When Mg3 Se1 Te2 [#71] is calculated with PET-OMat-S (machine-learned potential), the ΔEf is -0.93 eV atom⁻¹.

We ran PBE on ZnGeN2 [R-3m] (remark: doubtful: it includes the strain energy of another functional's geometry) and found that its ΔEf is 0.26 eV atom⁻¹.

We ran PET-OMat-S (machine-learned potential) on Co1 Fe1 Ni3 Pt3 [#25] and found that its ΔEf is -0.12 eV atom⁻¹.

When Cd1 Cs2 O6 Se2 [#166] is calculated with MACE-MPA-0 (machine-learned potential), the ΔEf is -1.42 eV atom⁻¹.

When Al1 H4 K1 [#119] is calculated with MACE-MPA-0 (machine-learned potential), the ΔEf is -0.22 eV atom⁻¹. Measurements on Al1 H4 K1 (Pnma) find a formation enthalpy of -183.7 kJ/mol (single crystal, 298 K).

We ran revPBE on Hf2 O6 Pb1 Sr1 [#121] (remark: doubtful: it includes the strain energy of another functional's geometry) and found that its ΔEf is -2.72 eV atom⁻¹.

We ran PBE on H2 O6 Te1 Ti1 [#148] and found that its ΔEf is -1.33 eV atom⁻¹.

We ran rev-vdW-DF2 on ordered In0.5Ga0.5Se0.5Te0.5 [#160] and found that its ΔEf is -0.40 eV atom⁻¹.

When 2H-SiC [#186] (input structure: wurtzite (B4)) is calculated with PBEsol, the ΔEf is -0.27 eV atom⁻¹. Measurements on SiC (phase not stated) find a formation enthalpy of -65.3 kJ/mol, or -0.338 eV/atom (298 K, marked uncertain).

We ran PBEsol on Ag4 F5 Li1 [#166] and found that its ΔEf is -1.29 eV atom⁻¹.

When Mn1 Pd4 [#139] is calculated with PET-OMat-S (machine-learned potential), the ΔEf is -0.14 eV atom⁻¹.

We ran r2SCAN on O5 S2 Zn1 [#60] and found that its ΔEf is -1.24 eV atom⁻¹.

We ran LDA on ordered Ga0.6Al0.4P [#160] and found that its ΔEf is -0.51 eV atom⁻¹.

We ran rev-vdW-DF2 on O1 Zn1 [#123] and found that its ΔEf is -1.15 eV atom⁻¹. Experimentally, O1 Zn1 (P63mc) has a formation enthalpy of -1.8048 eV/atom (298.15 K).

When Bi2 Se1 Te2 [#166] is calculated with LDA, the ΔEf is -0.28 eV atom⁻¹. When Bi2 Se1 Te2 (R-3m) is measured, the formation enthalpy is -102 kJ/mol (at 298 K, by electromotive force measurements).

When S4 Ti1 Tl2 Zn1 [#12] is calculated with PBE, the ΔEf is -0.73 eV atom⁻¹.